Formula; Symmetry; Case; Method; Remark; Work function [eV]; expt.
(010)-oriented TiTaGe2 surface; No. 38; 4.5 Å film; GGA-PBEsol; -; 3.62; -
(001)-oriented orthorhombic PtSi surface; No. 62; 6.0 Å film; GGA-PBEsol; -; 4.69; PtSi (Pnma): work function = 4.97 eV
(010)-oriented Hf2Zr3C2N3 surface; No. 71; 9.1 Å film; GGA-PBEsol; -; 2.70; -
HfTaS2Se2; -; sheet; RPBE; -; 4.86; -
WMoS2Te2; -; V substituting for Mo in a sheet, under +2.4% of biaxial strain in its plane, 16.7% V; GGA-PBEsol; -; 5.12; -
(100)-oriented HfTiGa2As2 surface; No. 5; 8.9 Å film; r2SCAN meta-GGA; -; 4.32; -
(10-10)-oriented delta′-NbN surface; -; 5.2 Å film; DFT-LDA; -; 3.23; NbN (phase not stated): work function = 3.92 eV
(0001)-oriented hcp Co surface; No. 194; 13.9 Å film; GGA-PBEsol; -; 5.11; work function = 5.1 eV (hcp, (0001) face, 300 K, photoemission)
(001)-oriented C54 TiSi2 surface; -; 10.7 Å film; GGA-PBE; -; 3.70; TiSi2 (Fddd): work function = 4 eV (approximate mid-value of reported values)
(110)-oriented Li2AgAl surface; No. 216; 6.6 Å film; GGA-PBEsol; -; 3.78; -
(110)-oriented LaB6 surface; No. 221; 11.7 Å film; GGA-PBEsol; -; 5.00; work function = 2.65 eV (single crystal, (110) face, 300 K, field-emission retarding potential)
(111)-oriented Ag3Pd surface; No. 221; 11.8 Å film; AM05; -; 4.62; -
(010)-oriented TiTaSi4 surface; No. 38; 7.1 Å film; BLYP; -; 4.34; -
ScSbSe2Te; No. 160; 2D form, 2 layers; PBE+D3(BJ); doubtful; 3.83; -
Ag; R-3m; (0001) surface, 14.6 Å film; GGA-PBE; -; 4.41; Ag (fcc (A1), Fm-3m): work function = 4.5 eV
C2As2Te; -; 2D form; GGA-PBE; -; 4.65; -